Calculated properties

Within DD-r2SCANH with spin-orbit coupling, rhombohedral BaRaNH (No. 166) is found to have an offset of the lowest direct gap above the band gap computed with DD-r²SCANH of 0.00 eV.

rhombohedral TaB₂PO₈ (No. 146) was studied in r2SCAN+rVV10, where its frequency of the lowest Γ-point optical mode equals 68 cm⁻¹ and its highest optical phonon frequency for q → 0 including the nonanalytic term equals 1217 cm⁻¹.

In the lab, Ca2SiO4 (P21/c) shows a volume of 12.38 Å³/atom (diffraction). Within r2SCAN, Ca2SiO4 (Pna21) is found to have a volume per atom of 13 Å3/atom.

As measured, LaTaO4 (P21/c) has a highest zone-centre phonon of 832 cm⁻¹ (polycrystal, 97.5% dense, infrared reflectivity fit). orthorhombic lanthanum tantalate was studied in PBEsol, harmonic, where its minimum PBEsol ω_opt at Γ (< 0 if imaginary) equals 55 cm⁻¹, its highest zone-centre vibrational frequency in PBEsol neglecting LO–TO splitting equals 816 cm⁻¹, its min ω_ph(q) over cell-doubling q (PBEsol, < 0 if imaginary) equals -36 cm⁻¹, its PBEsol minimum phonon frequency ω_min (negative if imaginary, otherwise set to 0) equals -36 cm⁻¹ and its maximum phonon frequency (PBEsol) equals 891 cm⁻¹.

Within r2SCAN, tetragonal platinum tin silicide (Pt₅SnSi) (No. 123) is found to have an electron-phonon resistivity at 300 K of 18 μΩ-cm.

Within r2SCAN, rhombohedral potassium scandium selenide (KScSe₂) (No. 166) is found to have an E_form of -1.9 eV/atom.

Within r2SCAN, CaAlTaO5 (C2/c) (remark: without LO-TO splitting) is found to have a top zone-centre optical mode of 945 cm⁻¹.

trigonal yttrium nickel hydride (YNi₅H) (No. 156) was studied in r2SCAN, where its magnetic moment per atom equals 0.2 μB per atom.

In experiments on KMgF3 (Pm-3m), the Grüneisen parameter is 1.6. Within a learned potential, quasi-harmonic to first order, on a structure that the potential relaxed and DFT didn't, perovskite potassium magnesium fluoride (No. 221) is found to have an average linear thermal expansion coefficient at 300 K (machine-learning potential) of 17.6 ×10⁻⁶ K⁻¹, a mean linear thermal expansion coefficient from 300 to 1000 K predicted by a machine-learning potential of 19.7 ×10⁻⁶ K⁻¹, an average Grüneisen parameter at 300 K from a machine-learning potential of 1.44, an α_V K_T (300 K, ML potential) of 4.08 MPa/K, an axial thermal expansivity along a at T = 300 K using a machine-learned force field of 17.6 ×10⁻⁶ K⁻¹ and a b-axis CTE at 300 K (ML potential) of 17.6 ×10⁻⁶ K⁻¹.

Within r2SCAN+rVV10, LiScSe2 (R-3m) (remark: without LO-TO splitting) is found to have a top zone-centre optical mode of 322 cm⁻¹.

Within r2SCAN+rVV10, CuSCN (P63mc) is found to have an E_form of 0.1 eV/atom.

rhombohedral KPS₃ (No. 161) was studied in r2SCAN+rVV10, where its E_form equals -0.7 eV/atom.

Within r2SCAN, tetragonal strontium platinum germanide (SrPtGe₃) (No. 107) is found to have a mass per unit volume of 8.07 g/cm^3, an energy relative to competing phases of -25 meV atom⁻¹, a cohesive energy (E_coh) of 4.48 eV/atom and a DOS at the Fermi level of 0.30 per eV per atom.

Within PBEsol, from the optical spectrum, Pd4CuAl3 (Im-3m) (wavelength: 633, thickness: 10) is found to have an intraband plasma energy ħω_p of 6.29 eV.

rhombohedral Ti₅Mg₃C₂O₄ (No. 166) was studied in r2SCAN, where its magnetic moment per atom equals 0.0 μB per atom.

orthorhombic NbNi₂Ir intermetallic (No. 59) was studied in r2SCAN, where its mass per unit volume equals 12.78 g/cm^3, its energy relative to competing phases equals 28 meV atom⁻¹, its cohesive energy (E_coh) equals 6.12 eV/atom and its DOS at the Fermi level equals 0.40 per eV per atom.

rhombohedral Ba₂Rh₃Pd intermetallic (No. 166) (wavelength: 633, thickness: 10) was studied in PBEsol, where its spectrally averaged (700–1350 nm) volume-normalised absorption of a small nanosphere in water equals 5.2 μm² per μm³ and its mean interband contribution to Im ε between 800 and 2500 nm equals 41.3.

Within r2SCAN+rVV10, tetragonal aluminum tin sulfide (Al₂SnS₄) (No. 79) is found to have an E_form of -1.0 eV/atom.

rhombohedral ordered LiMgHg₀.₅Cd₂.₅ (No. 166) was studied in r2SCAN, for the best-conducting or the mean polarisation, where its energy of the first plasmon for the polarisation of highest conductivity or averaged over polarisations equals 8.63 eV.

Within r2SCAN+rVV10, tetragonal sodium beryllium aluminum phosphide (NaBe₄AlP₄) (No. 119) is found to have a volume per atom of 16 Å3/atom.

Within HSE06, rhombohedral magnesium indium selenide (MgIn₂Se₄) (No. 166) is found to have a magnetic moment per atom of 0.0 μB per atom.

rhombohedral magnesium gallium nitride (MgGa₄N₄) (No. 166) was studied in a calculation of effective masses (r2SCAN on HSE06's structure, without spin-orbit coupling), where its minimum eigenvalue of the hole effective-mass tensor equals 1.63 m0, its largest principal effective mass of holes equals 3.98 m0, its energy separation to the next band at the valence band maximum equals 2.83 eV, its smallest splitting between the lowest and next conduction bands near the conduction band minimum equals 1.43 eV and its minimum splitting between the top two valence bands near the VBM equals 2.54 eV.

Within r2SCAN, Mg4Cd2In2Te (P-3m1) is found to have a volume per atom of 24 Å3/atom.

rhombohedral lithium palladium silicide (Li₃PdSi) (No. 160) was studied in PBEsol, where its mass per unit volume equals 3.78 g/cm^3 and its DOS at the Fermi level equals 0.17 per eV per atom.

Zr2VSb (I-42m) (no spin) was studied in r2SCAN, where its calculated energy band gap equals 0.0 eV.

CsAgCl2 (Cmcm) was studied in a calculation of effective masses (r2SCAN on HSE06+D3's structure, without spin-orbit coupling), where its r²SCAN mean hole effective mass m_h* equals 1.43 m0, its electron density-of-states effective mass equals 0.42 m0, its minimum directional electron effective mass equals 0.40 m0, its largest principal value of the conduction-band effective mass tensor equals 0.44 m0, its energy separation to the next conduction band at the CBM equals 1.17 eV and its hole density-of-states effective mass equals 5.64 m0.

Pt2ZnGe2 (P-3m1) was studied in r2SCAN, from the optical spectrum, where its intraband plasma energy ħω_p equals 5.44 eV.

rhombohedral lithium nickel silicide (Li₃NiSi) (No. 160) was studied in PBEsol, where its volume per atom equals 13 Å3/atom.

orthorhombic Ti₂MoSn intermetallic (No. 63) was studied in PBEsol, quasi-harmonic to first order, where its average linear thermal expansion coefficient at 300 K (PBEsol) equals 8.2 ×10⁻⁶ K⁻¹, its DFT-PBEsol average linear TEC in the range 300–1000 K equals 8.7 ×10⁻⁶ K⁻¹ and its average Grüneisen parameter at 300 K (PBEsol) equals 1.59.

cubic TiAuGa intermetallic (No. 216) was studied in r2SCAN, where its volume per atom equals 18 Å3/atom.

tetragonal strontium nickel germanide (SrNi₂Ge₂) (No. 139) was studied in r2SCAN, where its mean interband contribution to Im ε between 800 and 2500 nm equals 14.7, its spectrally averaged (700–1350 nm) volume-normalised absorption of a small nanosphere in water equals 10.9 μm² per μm³ and its spectrally averaged (400–700 nm) volume-normalised absorption of a small nanosphere in water equals 21.8 μm² per μm³.

tetragonal zirconium cobalt phosphide (ZrCoP₂) (No. 129) was studied in r2SCAN, where its volume per atom equals 14 Å3/atom.